Within PBEsol, a neutral Nb vacancy defect (Vac_Nb) in ordered Hf₀.₅Ti₀.₅NbO₄ (C2, No. 5) (36-atom host supercell) is found to have a DOS near EF (about ±0.4 eV) of 0.205 states/eV per atom and a maximum atom-resolved spin moment of 0.000 μB.

Within r2SCAN+D3(BJ), ordered ScTe₀.₇₅S₂.₂₅ (Cm, No. 8) is found to have a theoretical density of 4.360 g/cm3, a mean distance to the closest neighbouring atom of 2.640 Å, a lattice parameter a of 7.548 Å, a unit-cell edge length b of 7.396 Å, a c-axis lattice parameter of 11.77 Å and a β angle of the conventional unit cell of 99.21 deg.

Within PBEsol, C substituting for N (C_N) (site 6 of 6) in Sc₃GaAl₂N₆ (P3m1, No. 156) (1-in-18 replacement) is found to have a M_tot per cell of 1 μB and a maximum atom-resolved spin moment of 0.453 μB.

Na₂LiAu₃C₆ (R32, No. 155) was studied in PBEsol, where its compression modulus equals 39 GPa.

Within HSE12s, a (0001)-oriented surface of BaPb₃ (R3̄m, No. 166) (film 22.9 angstroms in thickness) is found to have a calculated bandgap energy of 0.0 eV. Measurements on bulk BaPb3 (R-3m) find a band gap of 0 eV (a metal, no gap).

A (110)-oriented surface of MgMn₂Rh₃ (P4/mmm, No. 123) (film 8.5 angstroms in thickness) was studied in r2SCAN+rVV10, where its DOS near EF (about ±0.2 eV) equals 0.949 states/eV per atom, its spin polarization near the Fermi level equals 36.74 % and its maximum atom-resolved spin moment equals 4.150 μB.

Within HSEsol, a (101̄0)-oriented surface of V₄Cr₂Mn₃ (P3̄m1, No. 164) (film 13.9 angstroms in thickness) is found to have a DOS near EF (about ±0.2 eV) of 0.453 states/eV per atom.

CoPd7Pt (Imm2) was studied in PBEsol, where its average volume per atom equals 14 Å^3/atom.

Within PBEsol, a (100)-oriented surface of Pd₅Cu₂Sb (I4/mmm, No. 139) (film 6.1 angstroms in thickness) is found to have a workfunction of 4.8 eV.

Ni substituting for Ti (Ni_Ti) in cubic MgTi₂O₄ (25% Ni substitution) was studied in LDA, where its DOS near EF (about ±0.4 eV) equals 0.534 states/eV per atom, its spin polarization near the Fermi level equals -25.11 %, its M_tot per cell equals 1.571 μB and its maximum atom-resolved spin moment equals 1.314 μB.

Within PBEsol, CrAl₂ (I4₁/amd, No. 141) is found to have a minimum optical phonon frequency ω_min at the Γ point (imaginary modes negative) of 129.5 1/cm.

A neutral Ga vacancy defect (Vac_Ga) (3-fold site) in YGa₆ (P4/nbm, No. 125) (Ga-rich environment, 28 atoms per supercell) was studied in r2SCAN, where its energy of formation equals 0.8 eV.

Sn substituting for Al (Sn_Al) (site 2 of 7) in WAl₄ (Cm, No. 8) (1-in-24 replacement) was studied in HSE06, where its ΔE_sub equals 0.6 eV.

A neutral Sc vacancy (15-fold site) in Sc2Ru12P7 (P-6) (42-atom cell, from the pure elements) was studied in r2SCAN+SOC (remark: doubtful: it includes the strain energy of another functional's geometry), where its energy of formation equals 4.8 eV.

Within SCAN+rVV10, a neutral Sc vacancy defect (Vac_Sc) (site 1 of 2) in Sc₂BiSbTe₆ (Cm, No. 8) (30-atom cell, chemical potentials of the pure elements) (remark: doubtful: it includes the strain energy of another functional's geometry) is found to have an energy of formation of 5.2 eV.

Al substituting for Mo (Al_Mo) in MoAs₂ (molybdenum diarsenide) (C2/m, No. 12) (1-in-12 replacement) was studied in LDA (remark: doubtful: it includes the strain energy of another functional's geometry), where its ΔE_sub equals 1.4 eV.

The (001) surface of orthorhombic NiGe (Pnma) (8.6 Å film) was studied in PET-OMAD-S (machine-learned potential), where its surface energy equals 1.5 J/m^2.

Within HSE06, Ge substituting for As in BaCu6As2 (P4/mmm) (1 in 8) is found to have a DOS near EF (about ±0.4 eV) of 0.201 states/eV per atom.

A neutral Zr vacancy defect (Vac_Zr) (site 2 of 2) in Zr₄AlC₂Sb (P6̄m2, No. 187) (32-atom cell, chemical potentials of the pure elements) was studied in PBEsol, where its energy of formation equals 5.6 eV.

Within DD-r2SCANH, Ru substituting for Ag (Ru_Ag) in stannite-type AZTS (1-in-10 replacement) is found to have a M_tot per cell of 3 μB and a maximum atom-resolved spin moment of 2.452 μB.

Se substituting for S (Se_S) (site 4 of 5) in ordered Ge₂Sb₂S₂.₅Te₂.₅ (P1, No. 1) (1-in-10 replacement) was studied in rVV10, where its ΔE_sub equals 0.1 eV.

Within PET-OMAD-S (machine-learned potential), Li2HPS4 (P1) is found to have a Debye characteristic temperature from elastic data of 299.9 K.

A (110) film of MgCo3Al2 (about 8 Å thick, with In for the outermost Al) was studied in PBEsol, where its mean distance to the closest neighbouring atom equals 2.448 Å, its thickness between the outermost atoms equals 7.313 Å and its distance from a substituent to the closest unsubstituted atom of the slab equals 2.539 Å.

Within r2SCAN, a neutral V-on-Ru antisite in V6MnRu (Amm2) (32-atom cell, from the pure elements) is found to have an energy of formation of 1.3 eV.

Ba substituting for Na (Ba_Na) in NaBiF₆ (sodium hexafluorobismuthate) (R3̄, No. 148) (1-in-4 replacement) was studied in PET-OMat-S (machine-learned potential), where its ΔE_sub equals -4.4 eV.

SrPd₂In (P6₃/mmc, No. 194) was studied in LDA (VWN), where its DOS near EF (about ±0.2 eV) equals 0.480 states/eV per atom.

Within HSE06, a (112̄0)-oriented surface of Ti₄C₂AsP (P6̄m2, No. 187) (film 7.8 angstroms in thickness) is found to have a DOS near EF (about ±0.2 eV) of 0.283 states/eV per atom.

Within HISS, a (101)-oriented surface of YHf₄Ru₅ (P4/mmm, No. 123) (film 12.7 angstroms in thickness) (remark: doubtful) is found to have a workfunction of 3.4 eV.

A (001)-oriented surface of MgFeF₄ (C2/c, No. 15) (film 7.1 angstroms in thickness) was studied in r2SCAN, where its surface energy equals 0.6 J/m^2.

Cu substituting for Rh (Cu_Rh) in Mg₂RhAu (Fm3̄m, No. 225) (1-in-8 replacement) was studied in PBEsol, where its ΔE_sub equals 0.7 eV.

Within MACE-MPA-0 (machine-learned potential), Mo₂Co₅Rh (Amm2, No. 38) is found to have a ΔEf of -0.1 eV atom⁻¹.

A neutral Mo vacancy (next to 3 Se and 3 Te) in a sheet of ZrMo2Se4Te2 (27-atom cell) was studied in LDA (remark: doubtful), where its workfunction equals 5.1 eV.